Computed values

Compound & Symmetry & Case & Method & Average volume per atom [Å3/atom] & experiment \\
\hline
tetragonal magnesium boronitride & P4/mmm & at 12 GPa & PBEsol & 9.8 & Mg3BN3 (P63/mmc) at ambient pressure: volume = 12.46 Å³/atom (diffraction) \\
Sr2AuO2Cl & R-3m & - & PET-OMAD-S (machine-learned potential) & 21.6 & - \\
rhombohedral Ag3FrP2Rb2 & R-3m & - & HSE06 & 30.5 & - \\
tetragonal Be2CdHgTe4 & I-4 & - & HSE06 & 28.0 & - \\
tetragonal CdMgS2 & P4/mmm & - & SevenNet-0 (machine-learned potential) & 19.6 & - \\
wurtzite magnesium selenide & - & +2.4% biaxial strain in the (11-20) plane & r2SCAN-L & 26.6 & - \\
SrMg6In2 & P4/mmm & - & PET-OMat-S (machine-learned potential) & 26.2 & - \\
tetragonal Au2KSbSe4 & I-42m & - & PET-OMat-S (machine-learned potential) & 28.7 & - \\
trigonal O5STi3 & P31m & - & LDA & 13.1 & - \\
monoclinic CsF5K2Rb2 & C2/m & -2% uniaxial strain along [001] & PBEsol & 21.4 & - \\
orthorhombic GeSiSn2 & Pmm2 & -2.25% uniaxial strain along [010] & r2SCAN & 27.5 & - \\
WMoSi & Pmmn & - & optB88-vdW & 15.1 & - \\
tetragonal AsBaGeZn2 & I4mm & - & vdW-DF3-opt2 & 22.2 & - \\
tetragonal CsKRb2S2 & P-4m2 & +2.4% uniaxial strain along [100] & r2SCAN & 39.7 & - \\
hcp titanium & - & +2% uniaxial strain along [0001] & PBEsol & 16.9 & unstrained Ti (P63/mmc): volume = 17.66 Å³/atom (diffraction) \\
ScHf2N3 & P-3m1 & - & PET-MAD-S 1.6 (machine-learned potential) & 11.5 & - \\
tetragonal LiO4RbW & I-4 & - & PBEsol & 18.6 & - \\
monoclinic ruthenium monosilicide & P21/c & - & HSE12s & 12.6 & - \\
rhombohedral PbSi3Sn4 & R3m & - & MS2 & 29.5 & - \\
tetragonal AgF5ORb2Zr & I4mm & - & r2SCAN+D3(BJ)-ATM & 17.8 & - \\
Ba2GaNbO6 & Fm-3m & - & r2SCAN & 13.1 & - \\
K2NaLiSe2 & P-4m2 & - & optB88-vdW & 26.6 & - \\
RbLaSeTe & R3m & - & PBEsol & 36.1 & - \\
2H-SnS2 & P-3m1 & - & HSE06+D3 & 23.3 & - \\